We ran DFT (PBEsol) on IrO2 (space group P42/mnm) (at 4.5 GPa) and found that its lattice parameter a is 4.444 Å, its unit-cell edge length c is 3.146 Å, its theoretical density is 11.99 g/cm³, its average nearest-neighbor distance ⟨dNN⟩ is 1.942 Å, its shortest bond length from Ir to its first coordination sphere is 1.942 Å and its maximum first-shell Ir–neighbour separation r_max is 1.979 Å. Experimentally, IrO2 (tetragonal, P42/mnm) at ambient pressure has a = 4.498, c = 3.154 Å and a density of 11.66 g/cm³. We ran DFT (PBEsol) on C54 TiSi2 (space group Fddd) (-0.75% uniaxial strain along [010]) and found that its lattice parameter a is 4.761 Å, its b is 8.116 Å, its unit-cell edge length c is 8.509 Å, its theoretical density is 4.204 g/cm³, its average nearest-neighbor distance ⟨dNN⟩ is 2.523 Å and its shortest bond length from Si to its first coordination sphere is 2.516 Å. Experiment gives TiSi2 (Fddd) a = 4.8, b = 8.27, c = 8.55 Å (quoted from Rosenkranz and Frommeyer, on the paper's own axes). Experiment gives unstrained TiSi2 (orthorhombic, Fddd) a density of 3.9 g/cm³. We ran DFT (PBEsol) on AlScN2 (space group P-4m2) and found that its lattice parameter a is 3.252 Å, its unit-cell edge length c is 4.644 Å, its theoretical density is 3.378 g/cm³ and its average nearest-neighbor distance ⟨dNN⟩ is 1.967 Å. When cristobalite-type BPO4 (space group I-4) is calculated with DFT (PBEsol), the lattice parameter a is 4.380 Å, the unit-cell edge length c is 6.680 Å, the theoretical density is 2.741 g/cm³ and the average nearest-neighbor distance ⟨dNN⟩ is 1.481 Å. Experiment gives it a = 4.345, c = 6.641 Å (low-cristobalite type, 298 K, powder XRD) and a density of 2.802 g/cm³ (high-cristobalite type, X-ray density). We ran DFT (PBEsol) on ZnBeS2 (space group R3m) and found that its lattice parameter a is 3.608 Å, its unit-cell edge length c is 17.76 Å, its theoretical density is 3.446 g/cm³, its average nearest-neighbor distance ⟨dNN⟩ is 2.152 Å, its shortest bond length from Be to its first coordination sphere is 2.080 Å and its maximum first-shell Be–neighbour separation r_max is 2.177 Å. When GaIn2N3 (space group P-3m1) is calculated with DFT (PBEsol), the lattice parameter a is 3.184 Å, the unit-cell edge length c is 7.828 Å, the theoretical density is 8.246 g/cm³, the average nearest-neighbor distance ⟨dNN⟩ is 2.232 Å, the shortest bond length from Ga to its first coordination sphere is 2.175 Å and the maximum first-shell Ga–neighbour separation r_max is 2.175 Å. When beta-Sn (space group I41/amd) (-0.8% biaxial strain in the (001) plane) is calculated with DFT (PBEsol), the lattice parameter a is 5.782 Å, the unit-cell edge length c is 3.178 Å, the theoretical density is 7.422 g/cm³, the average nearest-neighbor distance ⟨dNN⟩ is 2.998 Å, the shortest bond length from Sn to its first coordination sphere is 2.998 Å and the maximum first-shell Sn–neighbour separation r_max is 3.178 Å. Experimentally, unstrained Sn (white tin, I41/amd) has a density of 7.3 g/cm³ (293 K). Experimentally, unstrained Sn (β, I41/amd) has a = 5.831, c = 3.182 Å. We ran DFT (PBEsol) on B2 CdSc and found that its lattice parameter a is 3.486 Å, its theoretical density is 6.171 g/cm³, its average nearest-neighbor distance ⟨dNN⟩ is 3.019 Å and its mean nearest-neighbour (NN) distance of cadmium for a coordination number of 8 is 3.019 Å. Measurements on CdSc (Pm-3m) find a = 3.513 Å (CsCl type, 298 K). When Mg2SrSb2 (space group C2/m) is calculated with DFT (PBEsol), the lattice parameter a is 8.137 Å, the b is 4.706 Å, the unit-cell edge length c is 7.758 Å, the theoretical density is 4.245 g/cm³, the average nearest-neighbor distance ⟨dNN⟩ is 2.961 Å and the mean nearest-neighbour (NN) distance of strontium for a coordination number of 6 is 3.354 Å. When Mg2SrSb2 (Al2CaSi2 type, P-3m1) is measured, the density is 4.2 g/cm³ (X-ray density). When C1b AgMgAs is calculated with DFT (PBEsol), the lattice parameter a is 6.198 Å, the theoretical density is 5.778 g/cm³, the average nearest-neighbor distance ⟨dNN⟩ is 2.684 Å and the mean nearest-neighbour (NN) distance of arsenic for a coordination number of 4 is 2.684 Å. Experimentally, it has a = 6.24 Å (C1 type (fluorite-like)). We ran DFT (r2SCAN) on CaZn2Sb2 (space group P-3m1) and found that its lattice parameter a is 4.444 Å, its unit-cell edge length c is 7.470 Å, its theoretical density is 5.385 g/cm³ and its average nearest-neighbor distance ⟨dNN⟩ is 2.794 Å. When it is measured, a = 4.434, c = 7.449 Å (trigonal CaAl2Si2 type, 173 K, single crystal x-ray diffraction). We ran DFT (PBEsol) on Al2GaN3 (space group P3m1) (under biaxial strain of -1% in the (0001) plane) and found that its lattice parameter a is 3.094 Å, its unit-cell edge length c is 7.686 Å, its theoretical density is 4.318 g/cm³, its average nearest-neighbor distance ⟨dNN⟩ is 1.894 Å, its shortest bond length from Al to its first coordination sphere is 1.885 Å and its maximum first-shell Al–neighbour separation r_max is 1.896 Å. We ran DFT (PBEsol) on fluorite-type SrCl2 (space group Fm-3m) (at 1.5 GPa) and found that its lattice parameter a is 6.831 Å, its theoretical density is 3.303 g/cm³, its average nearest-neighbor distance ⟨dNN⟩ is 2.958 Å, its shortest bond length from Sr to its first coordination sphere is 2.958 Å, its maximum first-shell Sr–neighbour separation r_max is 2.958 Å and its volume strain εV is -3.555 %. Measurements on SrCl2 (C1 (fluorite or antifluorite type), Fm-3m) at ambient pressure find a = 6.98 Å. Measurements on SrCl2 (cubic, Fm-3m) at ambient pressure find a density of 3.052 g/cm³ (298 K). We ran DFT (PBEsol) on NbTa2N3 (space group P-6m2) and found that its lattice parameter a is 2.929 Å, its unit-cell edge length c is 8.605 Å, its theoretical density is 12.91 g/cm³ and its average nearest-neighbor distance ⟨dNN⟩ is 2.215 Å. When GaSrGeH (space group P3m1) is calculated with DFT (PBEsol), the lattice parameter a is 4.200 Å, the unit-cell edge length c is 4.866 Å and the theoretical density is 5.160 g/cm³. When cubic BiAgCs2Br6 is calculated with DFT (r2SCAN), the lattice parameter a is 11.34 Å, the theoretical density is 4.838 g/cm³ and the average nearest-neighbor distance ⟨dNN⟩ is 3.057 Å. Experiment gives BiAgCs2Br6 (Fm-3m) a = 11.278 Å (cubic double perovskite, 300 K, neutron powder diffraction). We ran DFT (PBEsol) on NaCsS (space group P4/nmm) (at 1.5 gigapascals) and found that its lattice parameter a is 4.652 Å, its unit-cell edge length c is 7.680 Å, its theoretical density is 3.756 g/cm³, its average nearest-neighbor distance ⟨dNN⟩ is 2.999 Å, its shortest bond length from Na to its first coordination sphere is 2.779 Å and its maximum first-shell Na–neighbour separation r_max is 2.779 Å. As measured, NaCsS (P4/nmm) at ambient pressure has a = 4.821, c = 7.856 Å (diffraction). We ran DFT (PBEsol) on GaInN2 (space group R-3m) (under uniaxial strain of +2% in the [0001] direction) and found that its lattice parameter a is 3.122 Å, its unit-cell edge length c is 15.74 Å, its theoretical density is 7.971 g/cm³, its average nearest-neighbor distance ⟨dNN⟩ is 2.195 Å, its shortest bond length from In to its first coordination sphere is 2.303 Å and its maximum first-shell In–neighbour separation r_max is 2.303 Å. We ran DFT (PBEsol) on fcc Al (at 3 gigapascals) and found that its lattice parameter a is 3.969 Å, its theoretical density is 2.865 g/cm³, its average nearest-neighbor distance ⟨dNN⟩ is 2.807 Å, its shortest bond length from Al to its first coordination sphere is 2.807 Å, its maximum first-shell Al–neighbour separation r_max is 2.807 Å and its volume strain εV is -3.316 %. Measurements on Al (cubic, Fm-3m) at ambient pressure find a density of 2.702 g/cm³. Measurements on Al (fcc, Fm-3m) at ambient pressure find a = 4.05 Å (298 K, X-ray diffraction). We ran DFT (PBEsol) on ReSi (space group P2_13) and found that its lattice parameter a is 4.764 Å, its theoretical density is 13.17 g/cm³ and its average nearest-neighbor distance ⟨dNN⟩ is 2.398 Å. In experiments on ReSi (P213), a = 4.775 Å (powder) and the density is 13.04 g/cm³ (X-ray). We ran DFT (PBEsol) on Zn2SrSb2 (space group P-3m1) and found that its lattice parameter a is 4.477 Å, its unit-cell edge length c is 7.600 Å, its theoretical density is 5.814 g/cm³ and its average nearest-neighbor distance ⟨dNN⟩ is 2.808 Å. As measured, it has a = 4.503, c = 7.721 Å (polycrystal). When wurtzite InN (under uniaxial strain of +2.4% in the [11-20] direction) is calculated with DFT (PBEsol), the lattice parameter a is 3.527 Å, the unit-cell edge length c is 5.670 Å, the theoretical density is 6.892 g/cm³, the average nearest-neighbor distance ⟨dNN⟩ is 2.157 Å, the shortest bond length from In to its first coordination sphere is 2.157 Å and the maximum first-shell In–neighbour separation r_max is 2.165 Å. As measured, unstrained InN (wurtzite, P63mc) has a = 3.544, c = 5.718 Å and a density of 6.813 g/cm³ (300 K, X-ray density). When TiSiC2 (space group R3m) (+0.75% biaxial strain in the (0001) plane) is calculated with DFT (PBEsol), the lattice parameter a is 3.193 Å, the unit-cell edge length c is 15.92 Å, the theoretical density is 3.543 g/cm³, the average nearest-neighbor distance ⟨dNN⟩ is 1.932 Å, the shortest bond length from C to its first coordination sphere is 1.900 Å and the maximum first-shell C–neighbour separation r_max is 2.066 Å. We ran DFT (PBEsol) on cubic BaF2 (at 7.5 gigapascals) and found that its lattice parameter a is 5.968 Å, its theoretical density is 5.479 g/cm³, its average nearest-neighbor distance ⟨dNN⟩ is 2.584 Å, its shortest bond length from Ba to its first coordination sphere is 2.584 Å, its maximum first-shell Ba–neighbour separation r_max is 2.584 Å and its volume strain εV is -9.227 %. When BaF2 (CaF2 type, Fm-3m) at ambient pressure is measured, the density is 4.893 g/cm³. When BaF2 (cF12, Fm-3m) at ambient pressure is measured, a = 6.2 Å. We ran DFT (PBEsol) on beta-brass (CuZn) (space group Pm-3m) (+1% biaxial strain in the (111) plane) and found that its lattice parameter a is 2.923 Å, its theoretical density is 8.574 g/cm³, its average nearest-neighbor distance ⟨dNN⟩ is 2.504 Å, its shortest bond length from Zn to its first coordination sphere is 2.504 Å, its maximum first-shell Zn–neighbour separation r_max is 2.540 Å and its lattice strain Δd/d0 of the (111) planes is -0.614 %. Measurements on unstrained CuZn (zhanghengite, Pm-3m) find a density of 8.32 g/cm³ (calculated from X-ray cell). Measurements on unstrained CuZn (β-brass, CsCl type, Pm-3m) find a = 2.94 Å (298 K). When Al2PSb (space group P3m1) (under biaxial strain of -1.5% in the (0001) plane) is calculated with DFT (PBEsol), the lattice parameter a is 4.034 Å, the unit-cell edge length c is 6.824 Å, the theoretical density is 3.570 g/cm³, the average nearest-neighbor distance ⟨dNN⟩ is 2.439 Å, the shortest bond length from Al to its first coordination sphere is 2.376 Å and the maximum first-shell Al–neighbour separation r_max is 2.658 Å. We ran DFT (PBEsol) on CaF2 (space group Fm-3m) (at 8 GPa) and found that its lattice parameter a is 5.281 Å, its theoretical density is 3.522 g/cm³, its average nearest-neighbor distance ⟨dNN⟩ is 2.287 Å, its shortest bond length from Ca to its first coordination sphere is 2.287 Å, its maximum first-shell Ca–neighbour separation r_max is 2.287 Å and its volume strain εV is -7.439 %. Experimentally, CaF2 (Fm-3m) has a = 5.46 Å (host lattice for dilute Eu2+ doping). Experimentally, CaF2 (Fm-3m) at ambient pressure has a density of 3.18 g/cm³ (natural). When CaC2-type BaO2 is calculated with DFT (r2SCAN), the lattice parameter a is 3.809 Å, the unit-cell edge length c is 6.858 Å, the theoretical density is 5.652 g/cm³, the average nearest-neighbor distance ⟨dNN⟩ is 1.889 Å and the maximum first-shell Ba–neighbour separation r_max is 2.795 Å. In the lab, BaO2 (I4/mmm) shows a = 3.816, c = 6.851 Å (C11, tetragonal) and a density of 5.43 g/cm³ (tetragonal). We ran DFT (PBEsol) on InTi2C (space group P6_3/mmc) and found that its lattice parameter a is 3.108 Å, its unit-cell edge length c is 14.03 Å, its theoretical density is 6.298 g/cm³, its average nearest-neighbor distance ⟨dNN⟩ is 2.330 Å, its shortest bond length from Ti to its first coordination sphere is 2.106 Å and its maximum first-shell Ti–neighbour separation r_max is 2.106 Å. When it is measured, a = 3.133, c = 14.1 Å (211 MAX phase, hexagonal, powder, 300 K, synchrotron XRD) and the density is 6.2 g/cm³ (theoretical density from lattice parameters). When scheelite-type CaMoO4 (space group I41/a) is calculated with DFT (PBEsol), the lattice parameter a is 5.210 Å, the unit-cell edge length c is 11.31 Å, the theoretical density is 4.329 g/cm³ and the average nearest-neighbor distance ⟨dNN⟩ is 1.887 Å. When it is measured, a = 5.226, c = 11.43 Å (scheelite, 298 K, X-ray diffraction) and the density is 4.255 g/cm³ (tetragonal, X-ray density). When hcp Os is calculated with DFT (PBEsol), the lattice parameter a is 2.728 Å, the unit-cell edge length c is 4.310 Å, the theoretical density is 22.75 g/cm³, the average nearest-neighbor distance ⟨dNN⟩ is 2.669 Å, the shortest bond length from Os to its first coordination sphere is 2.669 Å and the maximum first-shell Os–neighbour separation r_max is 2.728 Å. Experimentally, Os (P63/mmc) has a = 2.735, c = 4.319 Å (hcp, 298 K) and a density of 22.7 g/cm³ (hcp). When Al2InN3 (space group I-4m2) (under biaxial strain of -3% in the (001) plane) is calculated with DFT (PBEsol), the lattice parameter a is 3.137 Å, the unit-cell edge length c is 14.23 Å, the theoretical density is 5.001 g/cm³, the average nearest-neighbor distance ⟨dNN⟩ is 1.930 Å, the shortest bond length from N to its first coordination sphere is 1.889 Å and the maximum first-shell N–neighbour separation r_max is 2.119 Å.